CdO (space group Fm-3m), -0.75% biaxial strain in the (110) plane; GGA-PBEsol; atomic volume: 12.8 Å3/atom [experiment: unstrained CdO (Fm-3m): volume = 12.94 Å³/atom (diffraction)]
rhombohedral ZnGaInO4 (space group No. 160), under an applied pressure of 5 GPa; GGA-PBEsol; atomic volume: 11.4 Å3/atom
Pb2TaO4 (space group I4/mmm), at 2 GPa; optB88-vdW; atomic volume: 15.4 Å3/atom
rhombohedral Nb2Ta2C3 (space group No. 160); r²SCAN; atomic volume: 12.4 Å3/atom
trigonal V2TiBaO8 (space group No. 164); GGA-PBEsol; atomic volume: 15.3 Å3/atom
cubic BiLi3; PET-MAD-S 1.6 (machine-learned potential); atomic volume: 18.8 Å3/atom
tetragonal SnSrBa2O (space group No. 123); SCAN+rVV10; atomic volume: 30.4 Å3/atom
orthorhombic Ti2CaN3 (space group No. 71); TM; atomic volume: 11.9 Å3/atom
cubic YMg2Sr (space group No. 225); HSE; atomic volume: 31.9 Å3/atom
tetragonal SnGdN (space group No. 129), under an applied pressure of 0.5 GPa; HSEsol; atomic volume: 21.8 Å3/atom
tetragonal AgAsF4 (space group No. 123); r²SCAN; atomic volume: 13.1 Å3/atom
tetragonal Au4Nb (space group No. 87); r²SCAN; atomic volume: 17.4 Å3/atom